Computed values

At the hybrid DFT (HSE06) level, Fr2TaOCl5 in I4mm shows a calculated widest gap near the Fermi level of 4.178 eV and a calculated gap between filled and empty levels of 4.178 eV.

At the sX-LDA level, the (100) surface of Ba2InO3F in P4/nmm (10.4 Å film) shows an electron affinity of 2.37 eV.

According to PBEsol+DMFT, a carbon-for-boron substitution in orthorhombic B4 Ir4 Rh1 Y2 in Fmmm (C doping level: 25%) has a largest lasting moment of a d shell in the paramagnet of 0.045 μB and a largest instantaneous moment of a d shell of 1.242 μB.

According to DFT (r2SCAN), a silicon-for-germanium substitution (site 1 of 3) in tetragonal Ge7 Rh5 in I4mm (on 1 of 21 sublattice sites) has a substitution energy of -0.22 eV.

At the vdW-DF3-opt1 level, a neutral hafnium antisite on the rhodium site in tetragonal Hf1 Mg1 Rh4 Zn2 in P4/mmm (calculated in a cell of 32 atoms) shows a density of states within about 0.4 eV of the Fermi level of 0.343 states/eV per atom.

According to DFT (LDA), a cubic tin dioxide(001) slab in Fd-3m (8.9-Å-thick slab) has an ionization energy of 6.66 eV. As measured, SnO2 (rutile, P42/mnm) has an ionisation energy of 8.5 eV.

According to DFT (r2SCAN), an orthorhombic Co5 Nb1(100) slab in Cmmm (7.1-Å-thick slab) has a work function of 4.38 eV.

According to vdW-DF, a cubic vanadium(001) slab in Fd-3m (4.6-Å-thick slab) has a calculated band gap of 0.00 eV. Measurements on bulk V (Im-3m) find a band gap of 0 eV (a metal, no gap).

According to N12, a neutral iridium antisite on the scandium site (next to 4 Ir, 4 Pd and 6 Sc) in tetragonal Ir1 Pd3 Sc4 in P4/mmm (pure-element reservoirs, 32-atom supercell) (remark: doubtful: it includes the strain energy of another functional's geometry) has a formation energy of 2.05 eV.

At the vdW-DF3-opt1 level, a neutral gold antisite on the strontium site in tetragonal Au1 F4 Sr1 in I4/mcm (pure-element reservoirs, 24-atom supercell) (remark: doubtful: it includes the strain energy of another functional's geometry) shows a formation energy of 9.99 eV.

At the DFT (r2SCAN) level, a monoclinic In1 Ir1 O4(001) slab in P2_1/c (7.8-Å-thick slab) (remark: doubtful: the smearing may have much effect on the result) shows a work function of 5.75 eV.

According to DFT (r2SCAN), a rhombohedral Ag3 Ni3 Sn2(11-20) slab in R-3m (10.9-Å-thick slab) has a surface energy of 1.05 J/m².

According to hybrid DFT (HSE06), the neutral sulfur self-interstitial in hexagonal ordered W0.75Mo0.25S0.5Se1.5 in P-6m2 (calculated in a cell of 36 atoms) has a calculated widest gap near the Fermi level of 0.893 eV and a calculated gap between filled and empty levels of 0.893 eV.

At the PBEsol+DMFT level, Zr4VCN4 in P1 shows a largest lasting moment of a d shell in the paramagnet of 0.407 μB and a largest instantaneous moment of a d shell of 1.842 μB.

According to SCAN, an yttrium-for-iridium substitution in trigonal Ge4 Ir1 in P3_121 (on 1 of 6 sublattice sites) (remark: doubtful: it includes the strain energy of another functional's geometry) has a substitution energy of 2.07 eV.

According to DFT-PBEsol, monoclinic Al1 B2 Ga2 P5 in Cm has a hole mass (harmonic mean over directions) of 0.283 m_e, a median energy of the optical transitions of 4.691 eV and an energy of mixing from Ga2Al3P5 and Ga2B3P5 in the Cm structure of 50.54 meV/atom.